Compound  Space group  Case  experiment  Theory  Remark  Result
Cl6Li2Pt  Fm-3m, no. 225  -  -  SCAN  -  me* 0.56 m0
CuAu-I AlAs2Ga  -  -  -  PBEsol  without LO-TO splitting  highest Γ-point phonon frequency 368 cm^-1
2H-silicon  -  +1.5% shear, axes [1-100] and [11-20]  -  RPBE  -  elastic strain energy 0.963 meV atom⁻¹; τ_shear 0.992 GPa
rock-salt ScN  Fm-3m  -  -  PBE+SOC  -  density of states N(E) averaged over approximately EF ± 0.2 eV 0.022 states/eV per atom
AlNbRhRu  P4mm, no. 99  -  -  PBE  doubtful: it includes the strain energy of another functional's geometry  heat of formation -0.6 eV atom⁻¹
rutile ZnF2  P42/mnm  at 3 GPa  ZnF2 (P42/mnm) at ambient pressure: band gap 7.0 eV  MS2  -  calculated minimum direct band gap 3.647 eV
Al2N3Sc  I-4m2, no. 119  under uniaxial strain of -1.5% in the [110] direction  -  PBEsol  -  polycrystalline longitudinal sound velocity 9.008 km s⁻¹; polycrystalline shear wave velocity 4.508 km s⁻¹; θD^el 664.6 K
1T-palladium ditelluride  -  -  plasma energy 4.5 eV (in the basal plane, 10 K, infrared reflectivity)  r2SCAN  -  density of states N(E) averaged over approximately EF ± 0.2 eV 0.455 states/eV per atom; average Fermi velocity 6.500 10⁵ m/s; free-carrier plasma energy averaged over all directions 5.287 eV; unscreened plasma energy in the basal plane 5.442 eV; Drude plasma frequency for light polarized along c 4.963 eV; ⟨ρλ⟩ (orientational average) 14.19 10⁻¹⁶ Ω m²
half-Heusler lithium zinc phosphide  -  -  -  r2SCAN+D3(BJ)  -  calculated minimum direct band gap 2.300 eV
MgSe2Zn  P-4m2, no. 115  -  -  PBEsol  -  polycrystalline shear wave velocity 2.155 km s⁻¹; θD^el 249.0 K
C2GeSi  P-4m2, no. 115  uniaxially strained by +1% along [001], zero transverse strain  -  revPBE+D3(BJ)  -  me* 0.30 m0
K3Na5S4  P-43m, no. 215  -  -  PBEsol  -  average ε∞ 3.458; orientationally averaged refractive index in the long-wavelength limit 1.860; double refraction (ne − no) 0.000